Computed values

ZrHf3O8 [#115], +2% equibiaxial strain in (100), other strain components zero | r²SCAN (remark: doubtful) | hole effective mass mh* harmonically averaged over directions 1.317 m₀ | strain energy per atom 10.17 meV per atom
Mo3W2Ta [#6] | LDA (remark: doubtful: it includes the strain energy of another functional's geometry) | formation energy from the elements -0.1 eV/atom
Sn3Pt2Eu [#63] | PBE+U | cell parameter a 10.36 Å | lattice parameter b 9.270 Å | unit cell dimension c 5.727 Å
cubic TiO2 [#225] | optB88-vdW (remark: doubtful: it includes the strain energy of another functional's geometry) | formation energy from the elements -3.1 eV/atom [experiment: TiO2 (rutile, P42/mnm): formation enthalpy -945 kJ/mol (298 K)]
AlFeBi2O6 [#12], P = 4 GPa | AM05 | cell volume per atom 11 A^3/atom
PbF2 [#19], in the unit cell of SnF2 | GGA-PBEsol (remark: doubtful) | hole effective mass mh* harmonically averaged over directions 2.382 m₀
Zr3Si3N8 [R3] | PET-OMAD-S (machine-learned potential) | cell volume per atom 12 A^3/atom
GaInAsSb [#25], +1.5% equibiaxial strain in (010), other strain components zero | LDA | theoretical bandgap energy 0.0 eV
3C-SiC [#216], +3% strain along the [110] axis, no transverse cell relaxation | GFN1-xTB (tight binding) | theoretical bandgap energy 1.8 eV [experiment: unstrained SiC (3C, F-43m): band gap 2.36 eV (approximate)]
ReO3-type WO3, under biaxial strain of +0.5% in the (001) plane | GGA-PBE | lowest optical phonon frequency at Γ (imaginary shown as negative) -303.7 1/cm
Al4ZnNiMn2 [#47] | WC | density of states within about 0.2 eV of the Fermi energy 0.429 states/eV per atom | spin polarization near the Fermi level -1.89 % | maximum site-projected spin moment 2.406 Bohr magnetons
ZrSnS2Te2 [#187] | rVV10 (remark: without LO-TO splitting) | highest phonon wavenumber at q = 0 (without LO–TO splitting) 295 1/cm
MgPbS2 [#187] | rev-vdW-DF2 | mass per unit volume 4.127 g/cm^3 | average nearest-neighbour interatomic distance 2.547 Å | cell parameter a 4.081 Å | unit cell dimension c 16.49 Å | average Mg-site bond length (3 nearest neighbors) 2.372 Å
AlIn2Sb2As [#156] | GGA-PBEsol | elastic tensor component C44 21.36 GPa | Hill-averaged Poisson ratio 0.293 | empirically predicted hardness HV 3.613 GPa | aggregate compressional wave velocity VP 3.962 km s⁻¹ | transverse acoustic velocity vT in polycrystalline form 2.145 km s⁻¹ | Debye temperature ΘD from the average sound velocity 227.8 K
TiZrSr2O6 [#87] | GGA-PBEsol | cell parameter a 5.618 Å | unit cell dimension c 8.085 Å | mass per unit volume 5.340 g/cm^3 | average nearest-neighbour interatomic distance 2.099 Å | smallest separation between any titanium atom and another atom 1.960 Å
SrHfCu10 [P6/mmm] | GGA-PBEsol | cell volume per atom 14 A^3/atom
GeSi5N8 [#166], P = 3 GPa | HSE06@PBE | theoretical direct band gap 3.761 eV
SnNCl [#156] | GW (G0W0 from PBE) | theoretical direct band gap 1.750 eV
Li3Na3P2 [#156] | HSE06@PBE | theoretical direct band gap 1.815 eV
SnCd3Se3Te [#156], in the unit cell of Cd3ZnSe3Te | HSE | theoretical direct band gap 1.288 eV
La2RuAlO6 [Fm-3m] | GGA-PBEsol (remark: doubtful) | formation energy from the elements -2.8 eV/atom
BaNCSCl [P21/m] | GGA-PBE | cell volume per atom 24 A^3/atom [experiment: volume 23.32 Å³/atom (diffraction)]
SnS2, sheet, uniaxial strain of +1% parallel to the shortest primitive vector | GGA-PBE | electron affinity 5.3 eV
AlSiGeNbO8 [#119], in the unit cell of ScSiGeNbO8 | revTPSS | theoretical bandgap energy 3.1 eV